formula, space group, case, theory, remark, result, experiment
VNBr, "Cmmm, No. 65", -, PET-OMat-S (machine-learned potential), -, Hill-averaged shear modulus GH 57.25 GPa; E_VRH 145.9 GPa, -
ordered Mg0.75Hg0.25S0.25Te0.75, "Pmm2, No. 25", -, PET-OMat-S (machine-learned potential), -, ΔHf -0.75 eV/atom, -
Al8Au3Ti, "C222, No. 21", -, PBEsol, -, volume 17.4 Å^3/atom, -
TlSr, "Pm-3m, No. 221", -, PBEsol+D3(BJ), without LO-TO splitting, highest optical phonon frequency at Γ 104 cm⁻¹, -
TiHf2S3Se3, -, "two-dimensional structure, in-plane εxx = εyy = +2%", rev-vdW-DF2, -, theoretical min. direct gap 0.801 eV, -
CdMgPCl, "Pmm2, No. 25", -, PBE, -, elastic-constant Debye temperature TD 227.6 K, -
ordered Ga0.6Al0.4Sb, "Imm2, No. 44", -, PBE+D3, doubtful: it includes the strain energy of another functional's geometry, ΔHf -0.16 eV/atom, -
RuMo, "P-6m2, No. 187", "+1.6% (0001) biaxial strain, out-of-plane dimension fixed", PET-MAD-S 1.6 (machine-learned potential), -, energy difference ΔE with respect to the unstrained lattice 9.695 meV/atom; average in-plane stress (tensile positive) 6.549 GPa, -
Li2TaNbO6, R-3, +3.6% biaxial strain in the (0001) plane, LDA, -, volume 10.7 Å^3/atom, -
cubic CdF2, -, "(111) biaxial strain, ε = +2.4%", LDA, -, volume 12.5 Å^3/atom, unstrained CdF2 (Fm-3m): volume 13.03 Å³/atom (diffraction)
WReSe4, -, sheet, PBEsol+SOC, -, average DOS within approximately ±0.2 eV of the Fermi level 0.430 states/eV per atom, -
PbBr2, "Cmce, No. 64", "(001) biaxial strain, ε = +2%", r2SCAN, -, theoretical band gap 2.82 eV, "unstrained PbBr2 (Pnma): band gap 4.1 eV (8 K, two-photon excitation spectroscopy)"
Eu2Cr2MoSi4, P21/c, -, PBE+U, -, net magnetization 1.11 μB/atom, -
TaLaSn2O6, "C2/m, No. 12", -, PBEsol, -, volume 15.3 Å^3/atom, -
MoS2, -, two-dimensional structure, r2SCAN, -, lowest optical phonon frequency at Γ (imaginary shown as negative) 281.0 cm⁻¹, -
BiMg3, "Pm-3m, No. 221", using the Mg3Sb cell parameters, LDA, doubtful, mean Fermi velocity ⟨vF⟩ 10.22 10⁵ m/s, -